cubic K$_{2}$SiF$_{6}$ (space group Fm$\bar{3}$m, cubic), neutral fluorine monovacancy (V$_\text{F}$), supercell size: 36 atoms by PBE0 → computed max. energy gap near E$_{F}$ 5.761 eV, computed HOMO-LUMO gap 3.620 eV, M$_{tot}$ per cell 1 Bohr magnetons, maximum site-projected spin moment 0.092 Bohr magnetons; vs observed: undoped K2SiF6 (Fm-3m): optical gap 9.6 eV (powder, 7.3 K, exciton peak in synchrotron VUV luminescence excitation spectrum)